RbKCuVTe4 (space group P2/c) was studied in r²SCAN+rVV10, where its formation energy equals -0.71 eV per atom.

Within r2SCAN, the (01-18) face of HfW3C4 (space group No. 160) is found to have a γ_surf of 2.81 J/m2.

Sr4As2Te (space group No. 122) was studied in r²SCAN+rVV10, where its volume per atom equals 31.5 A^3/atom.

ScWMo2 (space group Fm-3m) was studied in r2SCAN, where its magnetic moment per atom equals 0.00 μB per atom.

The (001) face of Mg5Pt6Pb (space group No. 129) was studied in RPBE, where its RPBE adsorption energy of H equals 0.07 eV.

Pb3CdS4 (space group No. 166) was studied in r²SCAN+rVV10, where its volume per atom equals 24.5 A^3/atom.

K3AgMg4(AsO4)2(PO4)2·4H2O (space group P1) was studied in HSE06, where its computed E_g^SOC equals 4.91 eV, its D_calc equals 3.12 g/cm^3 and its formation energy with respect to competing phases equals 17 meV/atom.

TiFeSi (space group No. 189) was studied in r²SCAN+rVV10, where its volume per atom equals 13.1 A^3/atom. In the lab, TiFeSi (Ima2) shows a volume of 13.23 Å³/atom (diffraction).

Mg4BeGa6Al4Te20 (space group C2) was studied in r2SCAN, where its modulus of rigidity (G) equals 18 GPa and its Young's modulus of elasticity equals 46 GPa.

Within r²SCAN+rVV10, Sn2GeO6 (space group P42/mnm) is found to have a D_calc of 6.77 g/cm^3, a formation energy with respect to competing phases of 27 meV/atom and a cohesive energy E_c of 4.99 eV per atom.

Within r²SCAN+rVV10, Sr3GeO (space group Pnma) is found to have a formation energy of -1.64 eV per atom.

Within r2SCAN, Sc2Be17 (space group No. 166) is found to have a volume per atom of 9.4 A^3/atom.

Ca2Cd2ZrSi3O12 (space group No. 142) was studied in r2SCAN, where its D_calc equals 4.80 g/cm^3, its formation energy with respect to competing phases equals 89 meV/atom and its cohesive energy E_c equals 5.84 eV per atom.

Within r²SCAN+rVV10, Na4RhH5 (space group I4/m) is found to have a D_calc of 2.77 g/cm^3, a cohesive energy E_c of 2.43 eV per atom and a total density of states (TDOS) at E_F of 0.166 per eV per atom.

Within HSE06, LuP2O2N3 (space group No. 62) is found to have a computed minimum direct band gap of 5.30 eV.

Hg4TeSeS2 (space group No. 121) was studied in r²SCAN+rVV10, where its computed energy band gap equals 0.00 eV.